Computed values

AlB2-type CrB2 in P6/mmm by rev-vdW-DF2 -> isotropic shear modulus 191 GPa, Young's modulus of a randomly oriented polycrystal 462 GPa, isotropic Poisson ratio ν 0.207, elastic stiffness constant C11 614 GPa, elastic stiffness constant C12 142 GPa, elastic stiffness constant C13 111 GPa; vs observed: shear modulus = 175 GPa (single crystal, 300 K, rectangular parallelepiped resonance), Young's modulus = 540 GPa, Poisson's ratio = 0.206 (single crystal, 300 K, rectangular parallelepiped resonance), C11 = 583.7 GPa (single crystal, 300 K, rectangular parallelepiped resonance), C12 = 117.3 GPa (single crystal, 300 K, rectangular parallelepiped resonance), C13 = 119.7 GPa (single crystal, 300 K, rectangular parallelepiped resonance)
rutile NiF2 by LDA -> isotropic shear modulus 41.2 GPa, Young's modulus of a randomly oriented polycrystal 113 GPa, isotropic Poisson ratio ν 0.372, elastic stiffness constant C11 165 GPa, elastic stiffness constant C12 142 GPa, elastic stiffness constant C13 120 GPa; vs observed: shear modulus = 45.2 GPa (single crystal, Voigt-Reuss-Hill average of measured single-crystal constants), Poisson's ratio = 0.331 (rutile, 300 K, Hill average from single-crystal elastic constants, ultrasonic pulse), C11 = 145 GPa (300 K, ultrasonic pulse superposition), C12 = 110.4 GPa (300 K, ultrasonic pulse superposition), C13 = 90.9 GPa (300 K, ultrasonic pulse superposition)
Bi2MnTe4 in R-3m by BEEF-vdW -> isotropic shear modulus 12.1 GPa, Young's modulus of a randomly oriented polycrystal 29.7 GPa, isotropic Poisson ratio ν 0.226, elastic stiffness constant C11 52.8 GPa, elastic stiffness constant C12 17.6 GPa, elastic stiffness constant C13 9.0 GPa
rock salt CsH in Fm-3m by revTPSS -> isotropic shear modulus 7.02 GPa, Young's modulus of a randomly oriented polycrystal 16.8 GPa, isotropic Poisson ratio ν 0.199, elastic stiffness constant C11 23.0 GPa, elastic stiffness constant C12 2.5 GPa, elastic stiffness constant C13 2.5 GPa
cubic BaZrO3 in Pm-3m by revTPSS -> isotropic shear modulus 97.7 GPa, Young's modulus of a randomly oriented polycrystal 243 GPa, isotropic Poisson ratio ν 0.244, elastic stiffness constant C11 316 GPa, elastic stiffness constant C12 79.9 GPa, elastic stiffness constant C13 79.9 GPa; vs observed: shear modulus = 103 GPa, Young's modulus = 240.5 GPa (polycrystal, 96% dense, 298 K), Poisson's ratio = 0.31
alpha-Li2IrO3 in C2/m by vdW-DF2 -> isotropic shear modulus 46.5 GPa, Young's modulus of a randomly oriented polycrystal 122 GPa, isotropic Poisson ratio ν 0.311, elastic stiffness constant C11 202 GPa, elastic stiffness constant C12 78.0 GPa, elastic stiffness constant C13 66.3 GPa
YBCO (Ba2YCu3O7) by BLYP -> isotropic shear modulus 47.2 GPa, Young's modulus of a randomly oriented polycrystal 121 GPa, isotropic Poisson ratio ν 0.279, elastic stiffness constant C11 192 GPa, elastic stiffness constant C12 106 GPa, elastic stiffness constant C13 47.5 GPa; vs observed: shear modulus = 38.9 GPa (207 K, bulk YBCO with microcracks), Young's modulus = 189 GPa (orthorhombic, 300 K, TSMG-textured, AFM force spectroscopy), Poisson's ratio = 0.21 (ceramic, oxygen content 7-x)
rock-salt SnTe in Fm-3m by HSE06+D3 -> isotropic shear modulus 37.1 GPa, Young's modulus of a randomly oriented polycrystal 89.6 GPa, isotropic Poisson ratio ν 0.208, elastic stiffness constant C11 160 GPa, elastic stiffness constant C12 -3.2 GPa, elastic stiffness constant C13 -3.2 GPa; vs observed: shear modulus = 19.7 GPa (ultrasonic pulse echo), Young's modulus = 51.2 GPa (ultrasonic pulse echo), Poisson's ratio = 0.267 (isotropic average of measured elastic constants), C11 = 109.3 GPa (cubic, 293 K), C12 = 2.1 GPa (cubic, 293 K)
rock salt AgBr by SCAN -> isotropic shear modulus 10.8 GPa, Young's modulus of a randomly oriented polycrystal 30.0 GPa, isotropic Poisson ratio ν 0.394, elastic stiffness constant C11 67.8 GPa, elastic stiffness constant C12 36.7 GPa, elastic stiffness constant C13 36.7 GPa; vs observed: shear modulus = 9 GPa (rocksalt), Young's modulus = 24.7 GPa, Poisson's ratio = 0.399 (rock salt, single crystal, 300 K, Hill average of measured single-crystal constants, ultrasonic pulse), C11 = 56 GPa (NaCl structure), C12 = 34.14 GPa (195 K)
KTP-type RbTiO(PO4) by HSE06+D3 -> isotropic shear modulus 58.2 GPa, Young's modulus of a randomly oriented polycrystal 145 GPa, isotropic Poisson ratio ν 0.245, elastic stiffness constant C11 178 GPa, elastic stiffness constant C12 46.5 GPa, elastic stiffness constant C13 51.1 GPa
Si2ON2 in Cmc21 by BLYP -> isotropic shear modulus 96.7 GPa, Young's modulus of a randomly oriented polycrystal 237 GPa, isotropic Poisson ratio ν 0.223, elastic stiffness constant C11 319 GPa, elastic stiffness constant C12 92.4 GPa, elastic stiffness constant C13 59.6 GPa; vs observed: shear modulus = 90.6 GPa (polycrystal, 100% dense, ultrasonic pulse-echo overlap and resonance), Young's modulus = 216.5 GPa (polycrystal, 100% dense, ultrasonic pulse-echo overlap and resonance), Poisson's ratio = 0.2 (ceramic, hot-pressed)
NaBrO3 in P213 by SCAN -> isotropic shear modulus 21.2 GPa, Young's modulus of a randomly oriented polycrystal 53.2 GPa, isotropic Poisson ratio ν 0.255, elastic stiffness constant C11 69.6 GPa, elastic stiffness constant C12 19.4 GPa, elastic stiffness constant C13 19.4 GPa; vs observed: shear modulus = 16.68 GPa (cubic, single crystal, 298 K, Hill average of single-crystal constants, adiabatic, ultrasonic pulse), Poisson's ratio = 0.263 (cubic, single crystal, 300 K, Hill average of single-crystal constants, adiabatic, ultrasonic pulse), C11 = 54.5 GPa (cubic, single crystal, 298 K), C12 = 19.8 GPa (77 K, ultrasonic pulse superposition)